Simulation summary

When H2SSr2 [P-3m1, no. 164] is calculated with DFT (PBEsol) (remark: without LO-TO splitting), the ω_max(Γ) is 869 1/cm.

When Sr2SnO2SeS [Cm] (-1% biaxial strain in the (100) plane) is calculated with DFT (PBEsol) (remark: without LO-TO splitting), the ω_max(Γ) is 572 1/cm.

We ran HISS on GeO4V [I-4, no. 82] (uniaxial [001] strain of -3%, laterally clamped) (remark: without LO-TO splitting) and found that its ω_max(Γ) is 1018 1/cm.

When Se3Y2 [R-3c, no. 167] (in the Sc2Se3 lattice) is calculated with HSE06 hybrid DFT (remark: without LO-TO splitting), the ω_max(Γ) is 274 1/cm.

We ran MACE-MPA-0 (machine-learned potential) on AlCuO2 [I-42d, no. 122] (remark: without LO-TO splitting) and found that its ω_max(Γ) is 749 1/cm. When AlCuO2 (delafossite 3R, R-3m) is measured, the highest zone-centre phonon is 773 cm⁻¹ (powder, 300 K, Raman spectroscopy).

We ran r2SCAN meta-GGA on TaCuGaAl [Pmmm] (remark: without LO-TO splitting) and found that its ω_max(Γ) is 356 1/cm.

When CoMn2Zn [P4mm, no. 99] ((100)-plane biaxial strain: -0.75%) is calculated with DFT (PBEsol) (remark: doubtful; without LO-TO splitting), the ω_max(Γ) is 275 1/cm.

When HgS2Se2Zn3 [Amm2, no. 38] is calculated with DFT (PBEsol) (remark: without LO-TO splitting), the ω_max(Γ) is 296 1/cm.

We ran HSE06 hybrid DFT on GaIn3N5Sc [R3m, no. 160] ((0001)-plane biaxial strain: -0.75%) (remark: without LO-TO splitting) and found that its ω_max(Γ) is 707 1/cm.

We ran HSE06 hybrid DFT on InRh7 [Fm-3m, no. 225] (remark: without LO-TO splitting) and found that its ω_max(Γ) is 260 1/cm.

When AgBiCu2 [Pmmn, no. 59] (in the InCu2Bi lattice) is calculated with DFT (PBEsol) (remark: without LO-TO splitting), the ω_max(Γ) is 212 1/cm.

We ran SevenNet-l3i5 (machine-learned potential) on Si2Sn3 [Imm2, no. 44] (under uniaxial strain of +1% in the [010] direction) (remark: without LO-TO splitting) and found that its ω_max(Γ) is 405 1/cm.